NiIr in Imma, no. 74 was studied in DFT-LDA, where its net magnetic moment equals 0.00 μB per atom. Within GLLB-SC, CdZnTe$_2$ in P3m1, no. 156 (-1% equibiaxial strain in (0001)) is found to have a theoretical smallest direct gap of 1.317 eV. CsKBr$_2$ in R$\bar{3}$m, no. 166 (at a pressure of 2 GPa) was studied in DFT (PBEsol), where its volume equals 36.4 Å³ per atom. HfGe2SiO8 in Pm (on the lattice of HfTi2SiO8) was studied in vdW-DF2, where its mean electron effective mass equals 0.24 electron masses. Within DFT (PBEsol), InGaPSb in R3m (+3% uniaxial strain along [11-20], other dimensions held) is found to have a theoretical band gap of 0.00 eV. NbW2Mo2 in Cm (+1.2% biaxial strain in the (001) plane) was studied in r2SCAN meta-GGA, where its lattice constant a equals 13.28 Å, its lattice constant b equals 4.562 Å, its lattice constant c equals 2.730 Å, its density equals 13.23 g/cm³, its mean distance to the nearest neighbour equals 2.730 Å and its shortest distance from Nb to its first shell of neighbours equals 2.730 Å. alpha-cesium lead bromide was studied in AM05 (remark: doubtful: it includes the strain energy of another functional's geometry), where its formation energy equals -1.33 eV per atom. Within PBE+D3(BJ), ZrPtS$_2$Se$_2$ in Pm, no. 6 is found to have a density of 6.727 g/cm³, a mean distance to the nearest neighbour of 2.487 Å, a lattice constant a of 5.766 Å, a lattice constant b of 3.665 Å, a lattice constant c of 5.940 Å and a β of the conventional cell of 90.86 °. Within r2SCAN meta-GGA, FeCo$_2$NiB$_4$ in Pm, no. 6 (remark: doubtful) is found to have a density of states within about 0.2 eV of the Fermi level of 0.204 states/eV per atom. Within HSEsol, LiCuBr2 in Pmn21 (on the lattice of LiCuCl2) is found to have a theoretical smallest direct gap of 3.026 eV. Within SevenNet-0 (machine-learned potential), CaZnO2 in P3m1 is found to have a volume of 15.2 Å³ per atom. YScTa$_2$O$_8$ in P2, no. 3 (under biaxial strain of +1.6% in the (001) plane, other dimensions fixed) was studied in AM05 (remark: doubtful), where its mean electron effective mass equals 2.50 electron masses. SnGe$_2$SeTe$_2$ in P3m1, no. 156 was studied in PET-OMat-S (machine-learned potential), where its volume equals 28.5 Å³ per atom. Within r2SCAN meta-GGA, PbSi5 in P3m1 is found to have a formation energy of 0.23 eV per atom. Within LDA (VWN), Cs2Ca2Cl5Br in Cmmm (remark: doubtful) is found to have a hole mass (harmonic mean over directions) of 1.629 m_e. GeSiO$_4$ in P6$_3$mc, no. 186 (at a pressure of 20 GPa) was studied in HSE06@PBE, where its theoretical band gap equals 6.94 eV. WMo3S8 in Imm2 (-0.75% uniaxial strain along [100]) was studied in PBE+D3(BJ), where its lattice constant a equals 3.126 Å, its lattice constant b equals 24.19 Å, its lattice constant c equals 5.465 Å, its density equals 5.852 g/cm³, its mean distance to the nearest neighbour equals 2.397 Å and its shortest distance from S to its first shell of neighbours equals 2.395 Å. HZO in P2$_1$/m, no. 11 (-1.6% equibiaxial strain in (001)) was studied in DFT (PBEsol), where its volume equals 10.7 Å³ per atom. Within DFT-LDA, W2GeSi3 in Amm2 (remark: doubtful) is found to have a density of states within about 0.2 eV of the Fermi level of 0.120 states/eV per atom. GaBN2 in P-6m2 was studied in rev-vdW-DF2, where its mean electron effective mass equals 0.89 electron masses. Within HSE06@PBE, HgCd$_3$S$_2$Se$_2$ in P3m1, no. 156 (under biaxial strain of +3% in the (0001) plane, other dimensions fixed) is found to have a theoretical smallest direct gap of 1.028 eV. Within DFT (PBE), a freestanding sheet of Sc$_2$Se$_2$Te (remark: without LO-TO splitting) is found to have a highest zone-center phonon frequency of 273 cm⁻¹. Au$_5$Ag in P2/m, no. 10 (-1.2% equibiaxial strain in (001)) was studied in PET-OMAD-S (machine-learned potential), where its volume equals 16.7 Å³ per atom. In the lab, VNi3 (I4/mmm) shows a volume of 11.14 Å³/atom (diffraction). D022 VNi$_3$ was studied in DFT-LDA, where its volume equals 10.4 Å³ per atom. When Cu (Fm-3m) is measured, the bulk modulus is 140 GPa (cold-drawn). Within DFT (PBEsol), fcc copper is found to have a bulk modulus of 170 GPa. Within MACE-MPA-0 (machine-learned potential), Fe$_2$Au$_3$Ni$_3$ in P$\bar{4}$m2, no. 115 (remark: without LO-TO splitting) is found to have a highest zone-center phonon frequency of 214 cm⁻¹. Within DFT (PBE), Ga5Al3N8 in Cm (-1.2% biaxial strain in the (001) plane) is found to have a hole mass (harmonic mean over directions) of 0.592 m_e, an energy relative to the unstrained cell of 4.496 meV/atom and a mean in-plane stress, positive in tension of -5.262 GPa. Within r2SCAN+D4, InGaCuO$_4$ in R3m, no. 160 (uniaxial strain ε = -0.75% along [11$\bar{2}$0]) is found to have a theoretical band gap of 0.00 eV. Measurements on Si (Fd-3m) find a Vickers hardness of 12 GPa, a longitudinal speed of sound of 8.97 km/s, a transverse speed of sound of 5.4 km/s and a Debye temperature of 647 K. silicon-I was studied in GFN1-xTB (tight binding), where its Vickers hardness (empirical estimate) equals 7.095 GPa, its longitudinal speed of sound in a polycrystal equals 8.314 km/s, its transverse speed of sound in a polycrystal equals 4.706 km/s and its elastic Debye temperature equals 556.2 K. In the lab, AlAs (F-43m) shows a volume of 22.67 Å³/atom (diffraction). B3 aluminum arsenide was studied in GFN1-xTB (tight binding), where its volume equals 21.7 Å³ per atom. Experimentally, InP (F-43m) has a band gap of 1.35 eV (cubic (-43m)). zinc-blende InP in F-43m was studied in HSE06@PBE, where its theoretical band gap equals 1.33 eV. MgZn3Te4 in Amm2 was studied in r2SCAN meta-GGA, where its volume equals 29.8 Å³ per atom.